## rhombohedral YbBiO₂ [R3̄m, no. 166]
r2SCAN meta-GGA results
volumetric mass density: 10.10 g/cc
mean nearest-neighbour distance: 2.203 angstrom
lattice parameter a: 3.426 angstrom
lattice parameter c: 20.09 angstrom
mean Yb-site bond distance (CN = 6): 2.302 angstrom

## rhombohedral elemental bismuth [R3̄m, no. 166], +1.5% axial strain in the [112̄0] direction
DFT (PBEsol) results
mean atomic volume: 35 A^3/atom
observed: unstrained Bi (R-3m): volume 35.07 Å³/atom (78 K, diffraction)

## cubic sodium hexafluoroscandate (Na₃ScF₆) [Fm3̄m, no. 225]
r2SCAN meta-GGA results
photon energy at which the absorption coefficient reaches 10 μm⁻¹: 8.023 eV
reflectivity at 589 nm: 2.649 %
RI at 589 nm: 1.389
extinction coefficient at 589 nm: 0.000
RI at 193 nm: 1.555
extinction coefficient at 193 nm: 0.000
observed: Na3ScF6 (β, P21/c): refractive index 1.368 (at 589 nm, in the basal plane)

## monoclinic AgCu₂In₅ [Cm, no. 8], -1.6% isotropic strain within the (001) plane
DFT-LDA results
remark: doubtful: the k-mesh, or the interpolation on it, may be too coarse
near-Fermi-level density of states (DOS, window half-width ≈ 0.2 eV): 0.339 states/eV per atom

## tetragonal Pt₃In [I4/mmm, no. 139]
HSE06 hybrid DFT results
single-crystal elastic constant C13: 203.4 GPa
single-crystal elastic constant C33: 247.7 GPa
single-crystal elastic constant C44: 74.92 GPa
Poisson's ratio (Voigt–Reuss–Hill average): 0.394
vL (polycrystal): 3.925 km s⁻¹
transverse acoustic velocity vT in polycrystalline form: 1.644 km s⁻¹

## rhombohedral ordered W₀.₅Mo₀.₅O₃ [R3m, no. 160], -1% isotropic strain within the (0001) plane
vdW-DF-C09 results
effective mass of electrons: 0.79 m_e

## hexagonal CaPt₆B₂ [P6/mmm, no. 191], under an applied pressure of 1.5 GPa
rMS-RPBEl results
mean atomic volume: 16 A^3/atom

## Mn5CoZn4 [P4/mmm]
DFT (PBEsol) results
lowest optical-branch frequency at the BZ center (negative for an imaginary mode): 87.91 cm⁻¹